DFT results

As measured, LaCoNb2O7Cl (P4/mmm) has a = 3.908, c = 11.63 Å (295 K, powder X-ray diffraction). DFT (r2SCAN) gives LaCoNb2O7Cl (P4/mmm) a calculated density of 4.995 g/cm³, a mean nearest-neighbor separation of 2.050 Å, a unit-cell parameter a of 3.857 Å, a c lattice constant of 11.87 Å and a ⟨d⟩ from the Co site to its 2 NNs of 1.860 Å. DSH predicts that calcium hexafluoroplumbate(IV) (#148) has a calculated minimum direct energy gap of 7.359 eV.